According to revTPSS, YAl3N4 in Cmmm has a cell volume per atom of 10.0 Å^3/atom. At the SevenNet-0 (machine-learned potential) level, Ni2CoMn(110) in Pmmm (5.9 Å film) (remark: not the ground state) shows a γ_surf of 1.42 J/m². At the r²SCAN level, Pb_Sb in cuprostibite (dicopper antimonide) (1 in 8) shows a density of states within about 0.4 eV of the Fermi energy of 0.286 states/eV per atom. In the lab, CdSe (P63mc) shows an electron affinity of 4.95 eV (approximate value). According to r2SCAN+D4, sphalerite-type cadmium(II) selenide(110) (11.0 Å film) has a CBM depth below vacuum of 4.39 eV. According to GGA-PBE, SnGe2 in P-3m1 has a lattice constant a of 4.289 Å, a c-axis length of 10.52 Å, a calculated density of 5.232 g/cm3, a mean NN distance of 2.550 Å and a minimum interatomic distance excluding H atoms of 2.499 Å. According to GLLB-SC, HfSSe in Cm has a calculated bandgap energy of 1.55 eV. At the GGA-PBE level, Al3AsP2O12 in C2 shows a calculated density of 2.692 g/cm3, a mean NN distance of 1.620 Å, a lattice constant a of 8.871 Å, a cell parameter along the b axis of 5.061 Å, a c-axis length of 11.26 Å and a conventional unit-cell parameter β of 90.18 deg. At the MACE-MPA-0 (machine-learned potential) level, Sn_Hf in hafnium(III) nitride in Fm-3m (1 in 16) shows an energy of substitution of 6.36 eV. At the GGA-PBEsol level, PbBaGe2O6 in P4/mmm shows a density of states within about 0.4 eV of the Fermi energy of 0.035 states/eV per atom. At the PET-OMat-S (machine-learned potential) level, Ni2Pd in P-3m1 (remark: without LO-TO splitting) shows a highest optical phonon frequency at Γ of 265 cm⁻¹. At the GGA-PBE level, Cu_i[0] in TaScBa2O6 in P4/mmm (30-atom cell, from the pure elements) (remark: doubtful) shows a defect formation energy of 4.59 eV. At the r²SCAN level, Au_Rh in C16 RhZr2 (1 in 8) shows a density of states within about 0.4 eV of the Fermi energy of 1.186 states/eV per atom. Experimentally, Au (Fm-3m) has a mean surface energy of 1.4 J/m² (solid-vapor). At the PET-OMAD-S (machine-learned potential) level, fcc gold(111) (11.7 Å film) shows a γ_surf of 0.96 J/m². According to PBE+D3(BJ), a two-dimensional (2D) nanosheet of Sb4S3Se3 in Pm (1 layer) (remark: doubtful) has a valence band maximum below the vacuum level of 5.45 eV. According to GGA-PBE, wolframite-type indium orthoniobate(001) (10.4 Å film) has a valence band maximum below the vacuum level of 6.73 eV. According to PET-OMat-S (machine-learned potential), a neutral Bi vacancy (10-fold site) in LuLaPt2Bi2 in R3m (24-atom cell, from the pure elements) has a defect formation energy of 2.66 eV. At the HSE06@PBE level, hafnium zirconate(001) in P2_1/c (5.4 Å film) shows a CBM depth below vacuum of 2.68 eV. At the DFT-LDA level, a sheet of CuAl2S4 in R3m (1 layer) (remark: doubtful) shows an electron work function of 6.84 eV. At the DFT-LDA level, orthorhombic nickel monogermanide(010) in Pnma (6.9 Å film) (remark: doubtful: it includes the strain energy of another functional's geometry) shows a γ_surf of 1.83 J/m². According to GGA-PBEsol, a neutral Mg interstitial in Mg2SnSiN4 in Pc (32-atom cell, from the pure elements) has a defect formation energy of 3.09 eV. At the r²SCAN level, AlGa3InP4As in Cm shows an average distance from Ga to its 4 nearest neighbors of 2.387 Å and an average distance from In to its 4 nearest neighbors of 2.546 Å. According to GGA-PBEsol, PbCdSc4(11-20) in P-6m2 (5.0 Å film) has a density of states within about 0.2 eV of the Fermi energy of 1.886 states/eV per atom. According to GGA-PBE, C_N in a sheet of boron nitride (25% C) has a valence band maximum below the vacuum level of 5.46 eV. As measured, SiS2 (I-42d) has a volume of 21.34 Å³/atom (diffraction). At the GGA-PBEsol level, silicon(IV) sulfide in P3_221 shows a cell volume per atom of 21.0 Å^3/atom. At the MS2 level, Ti5NiBPbSi in Pm (remark: doubtful: it includes the strain energy of another functional's geometry) shows an E_mix (ref. Ti5NiBSi2 and Ti5NiBPb2, both Amm2) of 21.63 meV atom⁻¹. At the rVV10 level, a two-dimensional (2D) nanosheet of manganese selenophosphate in C2/m (2 layers) (remark: not the ground state) shows a net magnetic moment μ of 0.98 μB/atom. According to PET-MAD-S 1.6 (machine-learned potential), AlIn2P2Sb(11-20) in P-3m1 (7.6 Å film) has a γ_surf of 0.32 J/m². At the DFT-LDA level, ZnMgO2(010) in Pmc2_1 (11.2 Å film) shows a CBM depth below vacuum of 3.62 eV. At the GGA-PBEsol level, Cd substituting for In in a sheet of InGaO2 (25% Cd) (remark: doubtful) shows a net μ_spin per cell of 0.126 μ_B and a highest spin magnetic moment among all atomic sites of 0.029 μ_B. At the PBE+D3(BJ) level, S_Se (site 3 of 4) in Bi3Sb3Se4Te5 in P1 (1 in 8) shows a lattice constant a of 4.203 Å, a cell parameter along the b axis of 10.15 Å, a c-axis length of 11.15 Å, an avg. dopant–NN distance (6 neighbors) of 3.020 Å and a ΔV/V (per-atom volumes) of -0.561 %. At the GGA-PBEsol level, HgCdSTe(11-20) in R3m (6.6 Å film) shows a calculated bandgap energy of 0.99 eV. According to r²SCAN, Si_Tl in TlBS3 in P2_1/c (12.5% Si) has a lattice constant a of 6.774 Å, a cell parameter along the b axis of 12.48 Å, a c-axis length of 5.850 Å, an avg. dopant–NN distance (12 neighbors) of 3.142 Å and a ΔV/V (per-atom volumes) of 0.450 %.